Simulation summary

Hf$_6$C$_5$ (R$\bar{3}$m), Zr substituting for Hf (Zr$_{\mathrm{Hf}}$) (site 2 of 3), 1 in 18 by HISS → density of states within about 0.4 eV of the Fermi level 0.363 states/eV per atom
Ti$_3$Nb$_3$Ir$_2$ (Pmm2), neutral Ir vacancy (V$_{\mathrm{Ir}}$) (site 1 of 2), 32-atom cell by DFT (PBEsol) → density of states within about 0.4 eV of the Fermi level 0.949 states/eV per atom
Y$_4$Pd$_3$Ge (Pmm2), neutral H at an interstitial site (H$_{\mathrm{i}}$), 32-atom cell by r2SCAN meta-GGA → density of states within about 0.4 eV of the Fermi level 0.605 states/eV per atom
Zr$_5$Sb$_3$Se (P6$_3$/mcm) by r2SCAN+rVV10+SOC → density of states within about 0.4 eV of the Fermi level 0.556 states/eV per atom
ZrRh$_2$Cu (Fm$\bar{3}$m), Li substituting for Cu (Li$_{\mathrm{Cu}}$), 1 in 8 by DFT (PBEsol) → density of states within about 0.4 eV of the Fermi level 0.661 states/eV per atom
CaAg$_2$GaS$_4$ (I$\bar{4}$2m), O substituting for S (O$_{\mathrm{S}}$), 1 in 16 by r2SCAN meta-GGA → density of states within about 0.4 eV of the Fermi level 0.226 states/eV per atom
ordered W$_{0.75}$Mo$_{1.25}$N (Pmm2), neutral N vacancy (V$_{\mathrm{N}}$) (site 2 of 4), 24-atom cell by DFT (PBEsol) → density of states within about 0.4 eV of the Fermi level 0.569 states/eV per atom
full-Heusler Co$_2$FeAl by r2SCAN meta-GGA → density of states within about 0.4 eV of the Fermi level 0.330 states/eV per atom, spin polarisation near the Fermi level 8.92 %, largest spin moment on one atom 2.887 μB [experimental value: CoFe0.5Al0.5 (Pm-3m): ordered moment = 2.68 μB (film, 10 nm, for Fe, 300 K, XMCD sum rules)]